DFT results

crystal, symmetry, case, measured, functional, remark, result
CuInHf2O6, P4/mmm, -, -, SCAN, doubtful, N(E) within ~0.2 eV of EF 0.101 states/eV per atom
NaBiSSe, I41md, -, -, PET-OMAD-S+D3(BJ) (machine-learned potential), -, formation energy per atom -0.8 eV/atom
Sb2SeTe2, -, isolated sheet, -, PBEsol, doubtful, EA 4.1 eV
Sn4GeSi7, Cm, -1% axial strain in the [010] direction, -, PET-OMat-S (machine-learned potential), -, volume 25 A^3/atom
Zn5S3SeTe, Imm2, -, -, PBEsol, -, conduction-band effective mass 0.13 m_e
NbMo, Pm-3m, -, -, r2SCAN, without LO-TO splitting, highest phonon wavenumber at q = 0 (without LO–TO splitting) 255 cm^-1
Si3N4, Fd-3m, on the lattice of Ge3N4, "unstrained Si3N4 (amorphous): electronic permittivity 4.2, refractive index 2.05 (infrared)", PBE, -, frequency of the lowest Γ-point optical mode (negative values denote imaginary frequencies) 220.5 cm^-1; ε∞ (isotropic average) 6.258; long-wavelength index of refraction (isotropic average) 2.502; birefringence (ne − no) 0.000
Hf2VC3, P2/m, -, -, LDA (VWN), -, calculated band gap Eg 0.0 eV
zirconium orthogermanate (ZrGeO4), I-4m2, -, -, LDA, -, formation energy per atom -2.8 eV/atom
Cr2FeRuN, P4/mmm, -, -, SevenNet-l3i5 (machine-learned potential), without LO-TO splitting, highest phonon wavenumber at q = 0 (without LO–TO splitting) 660 cm^-1
FeCo2Pt, Pmmm, -, -, PBEsol, -, formation energy per atom 0.0 eV/atom
Ti5Pt5Ge3Si2, R3m, (0001)-plane biaxial strain: -1.2%, -, PBEsol, -, lattice parameter a 4.111 Å; c 51.51 Å; ρ 9.838 g cm⁻³; ⟨dNN⟩ 2.525 Å; smallest first-neighbour distance of titanium 2.508 Å; largest Ti–ligand distance in the first coordination shell 2.601 Å
In3Ga2BN6, P3m1, under an applied pressure of 2.5 GPa, -, SCAN, -, calculated direct band gap 0.416 eV
wurtzite boron monophosphide, -, -, -, SCAN, -, mh* (harmonic average over directions) 0.356 m_e
In2GaAs3, Imm2, -, -, WC, -, volume 26 A^3/atom
NbSSe, R3m, at the lattice parameters of ReSSe, -, PBE+D3(BJ), -, ⟨dNN⟩ 2.471 Å; average distance from the Nb site to its 6 nearest neighbors 2.495 Å
La3Ta2N3O4, I-4m2, -2.25% axial strain in the [110] direction, -, PBEsol, -, volume 14 A^3/atom
Ta5B6, Cmmm, -, -, r2SCAN, -, formation energy per atom -0.8 eV/atom
SrMn4O9, Pmmn, -, -, PBE+U, -, volume 12 A^3/atom
vanadia (V2O5), I4/mmm, -, -, PBEsol, -, N(E) within ~0.2 eV of EF 0.305 states/eV per atom
CaCl2, Fm-3m, +3% biaxial strain in the (001) plane, "unstrained CaCl2 (deformed rutile, Pnnm): static permittivity 10.5", AM05, -, static dielectric constant 14
SiNbTa2O8, P-4m2, -, -, PBE, -, formation energy per atom -2.2 eV/atom
magnesium metastannate (MgSnO3), R3m, at the lattice parameters of MgGeO3, -, rev-vdW-DF2, -, ⟨dNN⟩ 1.969 Å; average distance from the Sn site to its 6 nearest neighbors 2.086 Å
ScIn2AlN4, P-42m, at the lattice parameters of ScGa2AlN4, -, PBE, -, ⟨dNN⟩ 1.916 Å; average distance from the In site to its 4 nearest neighbors 2.073 Å
Li2CuSb, F-43m, -, -, revPBE, without LO-TO splitting, highest phonon wavenumber at q = 0 (without LO–TO splitting) 343 cm^-1
B5NP4, R3m, -, -, MACE-MPA-0 (machine-learned potential), -, bulk modulus B 173 GPa
GeSi3O8, R3m, -, -, PBE+D3(BJ), -, calculated direct band gap 4.756 eV
anatase hafnium dioxide, -, -, HfO2 (P21/c): volume 11.53 Å³/atom (diffraction), LDA, -, volume 14 A^3/atom
Ga2AlP3, P3m1, -, -, PET-OMAD-S+D3(BJ) (machine-learned potential), -, bulk modulus B 85 GPa
La2TiBiO6, P4/mmm, -, -, PET-OMat-S (machine-learned potential), -, volume 15 A^3/atom
GaB3N3P, Cm, -, -, MACE-MPA-0+D3(BJ) (machine-learned potential), -, formation energy per atom -0.4 eV/atom
Ga3AsSb2, P3m1, -, -, PET-OMAD-S (machine-learned potential), -, volume 27 A^3/atom